Computed values

With DFT (PBE), we obtain for the H_i⁰ defect in monoclinic Al3As3N8 [Pm] (28-site supercell) an electronic DOS in a window of about ±0.4 eV centered on the Fermi energy of 0.080 states/eV per atom.
With HSE06 hybrid DFT, we obtain for monoclinic HfO2S4Sr2Zr [C2/m] a theoretical band gap of 1.73 eV.
Calculations on a film, in (110) orientation, of CdO2Zn (approx. thickness: 9 Å, orientation: {100} (parent cubic basis), substitution: Ca for outermost Cd) with HSE03 yield an electron affinity (EA) of 3.13 eV.
Calculations on a nanosheet of orthorhombic TiOBr (titanium oxybromide) [Pmmn] (1L) with PBE+D3(BJ) yield an energy of cleavage of 0.33 J m-2.
With PBE0@PBE, we obtain for rhombohedral Al2AsSb [R3m] a theoretical minimum direct band gap of 1.752 eV.
Calculations on orthorhombic KRbS3 [Cmc2_1] with revTPSS yield an atomic volume of 29.3 A^3/atom.
Calculations on the Zn_Sc defect (next to 2 Se and 4 Te) in monoclinic Ge2Sc2SeTe4 [Cm] (1-in-8 replacement) with r2SCAN meta-GGA yield a cell length a of 13.34 Å, a length of lattice vector b of 5.821 Å, a unit cell dimension c of 9.319 Å, an average distance from the impurity site to the 6 nearest atoms of 2.965 Å and a relative change in volume per atom of 0.318 %.
With DFT (PBEsol), we obtain for EuPtAlGa2 [C2] a crystallographic density Dx of 8.888 g cm⁻³, a mean distance to the closest neighbouring atom of 2.614 Å, a Ga–neighbour distance averaged over the 4 closest atoms of 2.583 Å and an Al–neighbour distance averaged over the 4 closest atoms of 2.570 Å.
With DFT (PBE), we obtain for the (010) surface of CdMg3O4 [Cm] (8.4 Å film) a theoretical minimum direct band gap of 2.001 eV.
With DFT (PBE), we obtain for In2Si25C27 [R3m] (far pair) (remark: doubtful: it includes the strain energy of another functional's geometry) an E_int of the pair (< 0 for attraction) of -0.372 eV.
With MACE-MPA-0 (machine-learned potential), we obtain for Si [Ia-3] an atomic volume of 18.4 A^3/atom. When it is measured, the volume is 18.26 Å³/atom (diffraction).
With CHGNet 0.3.0 (machine-learned potential), we obtain for a 3R-copper indium oxide(11-20) slab (5.0 Å thick layer) a specific surface energy of 0.53 J m-2.